How well do first-principles methods describe Li2AgSn (F-43m)?

Lattice constant a
- calculated, DFT (PBEsol): 6.481 Å
- calculated, r2SCAN meta-GGA: 6.534 Å
- calculated, DFT (PBE): 6.59 Å
- expt.: 6.552 Å (Li2EX series)

Volume
- calculated, WC: 17.24 Å³/atom
- calculated, PET-OMAD-S (machine-learned potential): 17 Å³/atom
- calculated, optB88-vdW: 18.1 Å³/atom
- calculated, r2SCAN meta-GGA: 17.5 Å³/atom
- calculated, r2SCAN+SOC: 17.49 Å³/atom
- calculated, HISS: 17.58 Å³/atom
- calculated, DFT (PBE): 17.89 Å³/atom
- calculated, PET-MAD-S 1.6 (machine-learned potential): 17.47 Å³/atom
- calculated, DFT-LDA: 16.33 Å³/atom
- calculated, rev-vdW-DF2: 18.14 Å³/atom
- calculated, PW91: 17.92 Å³/atom
- calculated, DFT (PBEsol): 17.02 Å³/atom
- calculated, vdW-DF2: 19.58 Å³/atom
- calculated, HSE06 hybrid DFT: 17.58 Å³/atom
- expt.: 17.58 Å³/atom (diffraction)